1. Pb₂CsFrF₆ (space group Fm3̄m, cubic): PET-MAD-S 1.6 (machine-learned potential) (remark: without LO-TO splitting) highest-frequency Γ mode without LO–TO splitting 454 cm-1
2. Ca₂GeO₄ (space group Pbam, orthorhombic): r2SCAN mean atomic volume 11.8 Å3/atom [measured: Ca2GeO4 (Pnma): volume = 14.46 Å³/atom (295 K, diffraction)]
3. ordered SrMgPdSn₁.₅Ge₀.₅ (space group C2, monoclinic): r2SCAN average distance from Ge to its 5 nearest neighbors 2.632 angstrom, average distance from Sn to its 5 nearest neighbors 2.799 angstrom
4. ScFrSe₂ (space group P6₃/mmc, hexagonal): PBEsol Hill-averaged shear modulus GH 25.13 GPa, VRH Young's modulus 62.98 GPa, elastic constant C11 70.68 GPa, elastic constant C12 25.63 GPa, elastic constant C13 25.01 GPa
5. PbPtPO₆ (space group P312, trigonal): MACE-MPA-0 (machine-learned potential) mean atomic volume 13.2 Å3/atom
6. perovskite MgKF₃ (space group Pm3̄m, cubic): r2SCAN length of lattice vector a 3.971 angstrom, ρ 3.194 g cm⁻³, ⟨dNN⟩ 2.150 angstrom, shortest Mg–neighbor distance in the first coordination shell 1.985 angstrom, longest center-to-vertex distance in the Mg coordination polyhedron 1.985 angstrom [measured: a = 4 Å (perovskite), density = 3.15 g/cm³ (perovskite)]
7. NbZrHfTe₆ (space group P3m1, trigonal), +1.6% biaxial strain in the (0001) plane, other dimensions held: HSE03 average DOS within approximately ±0.2 eV of the Fermi level 0.376 states/eV per atom
8. PdK₂O₂ (space group Immm, orthorhombic): PBEsol+DMFT long-time d-shell moment in the paramagnet (maximum over sites) 0.000 μ_B, max. d-shell μ_inst 0.831 μ_B
9. VInCaF₆ (space group P312, trigonal), -2.25% uniaxial strain along [0001], other dimensions held: PET-OMat-S (machine-learned potential) minimum optical phonon frequency ω_min at the Γ point (imaginary modes negative) 59.48 cm-1
10. TaBa₂KO₅ (space group Immm, orthorhombic): r2SCAN (remark: doubtful) directional harmonic mean hole mass ⟨1/mh*⟩⁻¹ 5.644 m_0
11. Cu₄S₃O (space group I4̄2m, tetragonal), at 2.5 GPa: PET-MAD-S 1.6 (machine-learned potential) minimum optical phonon frequency ω_min at the Γ point (imaginary modes negative) 103.2 cm-1
12. InMn (space group P4/mmm, tetragonal): PBEsol+SOC net spin moment 1.39 μB per atom
13. Mo₄HfSe₉Te (space group P3m1, trigonal): rVV10 (remark: without LO-TO splitting) highest-frequency Γ mode without LO–TO splitting 275 cm-1
14. Co₄NiCu (space group F4̄3m, cubic): PBEsol E_form 0.29 eV/atom
15. In₂NAs (space group R3m, rhombohedral), on the lattice of In2NP: r2SCAN average DOS within approximately ±0.2 eV of the Fermi level 0.147 states/eV per atom, direction-averaged Drude plasma frequency 1.869 eV, Drude plasma frequency for light polarized in the basal plane 2.074 eV, bare c-axis plasma frequency ωp,c 1.368 eV, ρ × λ (directional average) 62.03 10⁻¹⁶ Ω m², resistivity–mean free path product in the basal plane 50.06 10⁻¹⁶ Ω m²
16. FeSi-type AlPt: HISS average DOS within approximately ±0.2 eV of the Fermi level 0.153 states/eV per atom
17. ordered Na₀.₅Li₁.₅BeS₂ (space group Cm, monoclinic), at 8 GPa: PET-OMAD-S (machine-learned potential) minimum optical phonon frequency ω_min at the Γ point (imaginary modes negative) 147.5 cm-1
18. KInCl3 (space group R3): DD-r2SCANH calculated energy gap 4.39 eV
19. Ga₂Mn₂Y (space group I4/mmm, tetragonal): PBEsol (remark: not the ground state) minimum optical phonon frequency ω_min at the Γ point (imaginary modes negative) 130.6 cm-1
20. ordered K₀.₅Rb₀.₅AlSe₂ (space group Pm, monoclinic): evGW0@r2SCAN calculated direct gap Eg,dir 4.815 eV
21. IrKS₂ (space group P3̄m1, trigonal): WC CBM effective mass 0.43 m_0
22. delafossite GaCuO₂, +0.8% uniaxial strain along [0001]: LDA mean atomic volume 10.6 Å3/atom [measured: unstrained GaCuO2 (R-3m): volume = 11.32 Å³/atom (diffraction)]
23. PtIrNb₆ (space group Pm3̄, cubic): LAK (remark: doubtful: it includes the strain energy of another functional's geometry) E_form -0.51 eV/atom
24. Ti₂BaO₅ (space group Pmmn, orthorhombic): r2SCAN mean atomic volume 15.1 Å3/atom [measured: Ti2BaO5 (C2): volume = 12.70 Å³/atom (293 K, diffraction)]
25. ordered In₀.₆Ga₀.₄P₀.₈Sb₀.₂ (space group Cm, monoclinic), +2.25% shear strain between [100] and [010]: r2SCANh calculated energy gap 1.33 eV
26. ZnMg₆O₇ (space group I4/mmm, tetragonal), +1.6% biaxial strain in the (110) plane: PBEsol mean atomic volume 9.6 Å3/atom
27. BiInY₆O₂ (space group Fm3̄m, cubic), -0.5% uniaxial strain along [110]: PET-OMAD-S (machine-learned potential) (remark: without LO-TO splitting) highest-frequency Γ mode without LO–TO splitting 423 cm-1
28. CdNiCo₂N (space group P4/mmm, tetragonal): LDA average DOS within approximately ±0.2 eV of the Fermi level 1.144 states/eV per atom, degree of spin polarisation around EF -43.98 %, maximum site-projected spin moment 0.873 μ_B
29. Ag₄Pt₄Pd (space group I4/mmm, tetragonal): EAM (force field) mean atomic volume 15.2 Å3/atom
30. YFeB2O6 (space group R-3): r2SCAN (remark: not the ground state) net spin moment 0.50 μB per atom
31. NiFe₂Hf₃ (space group P4/mmm, tetragonal), +3% uniaxial strain along [100]: PBEsol average DOS within approximately ±0.2 eV of the Fermi level 0.891 states/eV per atom, applied uniaxial stress (σ > 0 for tension) 5.708 GPa
32. PbZn3Te4 (space group P-43m): TPSSh mean atomic volume 33.1 Å3/atom